First-principles data

compound & space group & system & experiment & method & calculated E$_{g}$ [eV] \\
\hline
Ga$_{7}$PSb$_{6}$ & No. 160 & - & - & DFT-PBE & 0.0 \\
Hf$_{2}$SiN$_{4}$ & No. 160 & - & - & PBE0@PBE & 1.7 \\
SnHf$_{3}$S$_{8}$ & No. 164 & ε$_{biax}$ = +2% in the (0001) plane & - & PBE0@PBE & 2.4 \\
NaV2O5 & Cmcm & - & NaV2O5 (Pmmn): optical gap 0.9 eV (single crystal, 300 K, ellipsometry) & DFT-r2SCAN & 0.4 \\
t-hafnium(IV) oxide & - & ε$_{biax}$ = +2% in the (001) plane & unstrained HfO2 (phase not stated): band gap 5.8 eV & GW (G0W0 from PBE) & 5.8 \\
Hf$_{5}$C$_{2}$N$_{3}$ & No. 139 & -2.4% strain applied along the [001] axis & - & DFT (LDA) & 0.0 \\
ordered ScIn$_{0.5}$Ga$_{0.5}$S$_{3}$ & No. 146 & - & - & DFT-r2SCAN & 2.0 \\
TlSe-type TlInS2 & I4/mcm & +4.5% shear strain between [001] and [100] & unstrained TlInS2 (monoclinic layered, C2/c): band gap 2.23 eV (300 K, optical measurements) & GW (G0W0 from PBEsol) & 1.6 \\
ordered Na$_{3}$Ta$_{0.5}$Nb$_{0.5}$O$_{8}$ & No. 5 & - & - & HSE06@PBE & 5.0 \\
Si$_{3}$CGe$_{2}$ & No. 44 & under biaxial strain of +4.5% in the (001) plane, other dimensions fixed & - & DFT-PBEsol & 0.0 \\
V3Si & Fm-3m & - & V3Si (Pm-3n): band gap 0 eV (a metal, no gap) & vdW-DF2 & 0.0 \\
wurtzite zinc telluride & No. 186 & - & ZnTe (P63mc): band gap 2.3 eV (nanostructure, micro-photoluminescence of single nanowires at room temperature) & PBEsol+D3(BJ) & 1.2 \\